Q: What does PET-OMat-S (machine-learned potential) give for trigonal Hf₂TiCr₃C₂ [P3m1]?
A: The cell volume per atom is 13.4 A^3/atom.

Q: What does hybrid DFT (HSE06) give for monoclinic MgCd₂Zn₂O₅ [Cc]?
A: The volumetric mass density is 5.629 g/cm^3, the mean nearest-neighbor separation is 2.017 Å, the lattice parameter a is 5.868 Å, the b is 16.90 Å, the cell length c is 5.791 Å and the lattice angle β of the conventional cell is 109.1 °.

Q: What does rev-vdW-DF2 give for triclinic TiSOCl₆ [P1̄]?
A: The cell volume per atom is 24.2 A^3/atom.

Q: What does hybrid DFT (HSE06) give for orthorhombic Na₂SiSe₃ [Cmc2₁] ((001) biaxial strain, ε∥ = +1%, ε⊥ = 0)?
A: The calculated electronic band gap is 3.12 eV.

Q: What does rVV10 give for C5H6N2O5 [P-1] (at 2 GPa)?
A: The maximum first-shell N–neighbour separation r_max is 1.046 Å and the volume change is -9.151 %.

Task: estimate the rev-vdW-DF2 result for tetragonal Ca₃Ag₂Ga [P4/mmm] (ε_biax = +1% in the (100) plane).
Answer: mean density of states in a window of roughly ±0.2 eV centred on EF 0.613 states/eV per atom

Q: What does rev-vdW-DF2 give for rhombohedral AlGaPbBr₆ [R3] ([112̄0] axis strained by +1%, remaining dimensions unchanged)?
A: The hole eff. mass (directional harmonic avg.) is 1.212 mₑ, the energy relative to the unstrained structure is 0.095 meV/atom and the σ (uniaxial, tension positive) is 0.202 GPa.

As measured, GaSe0.5S0.5 (alloy, layered hexagonal, P63/mmc) has a highest zone-centre phonon of 340 cm⁻¹ (Raman spectroscopy).
Q: What does rev-vdW-DF2 give for rhombohedral Ga₂SeS [R3m] (remark: without LO-TO splitting)?
A: The highest optical phonon frequency at Γ is 326 cm⁻¹.

Task: estimate the hybrid DFT (HSE06) result for Ba2BiAsO2Te3 [Cm].
Answer: calculated electronic band gap 1.38 eV

Q: What does PET-OMat-S (machine-learned potential) give for LaRuCoSi2 [I-4m2]?
A: The lowest Γ-point phonon frequency excluding acoustic modes (imaginary reported as negative) is 130.9 cm⁻¹.

Q: What does PET-MAD-S 1.6 (machine-learned potential) give for orthorhombic In₂Al₂SbAs₃ [Cmmm]?
A: The cell volume per atom is 22.0 A^3/atom.

Q: What does PET-OMat-S (machine-learned potential) give for orthorhombic La₄Pt₃Au [Pmm2]?
A: The E_f is -1.10 eV atom⁻¹.

Q: What does SCAN give for ZrMn2Zn3 [P4/mmm] (-3% biaxial strain in the (001) plane)?
A: The calculated electronic band gap is 0.00 eV.

Task: estimate the rSCAN result for rhombohedral LuAlO₃ [R3m].
Answer: cell volume per atom 9.9 A^3/atom

Task: estimate the hybrid DFT (HSE06) result for cubic CrAu₃ [Pm3̄m] (spiral magnetic structure, 120° turn angle).
Answer: net magnetization 0.00 μB/atom

Q: What does OFR2 give for Co2NiAg3 [P3m1] (+1% biaxial strain in the (0001) plane)?
A: The mean density of states in a window of roughly ±0.2 eV centred on EF is 0.877 states/eV per atom, the spin polarization near EF is -64.74 % and the max. atomic spin moment ms is 1.867 Bohr magnetons.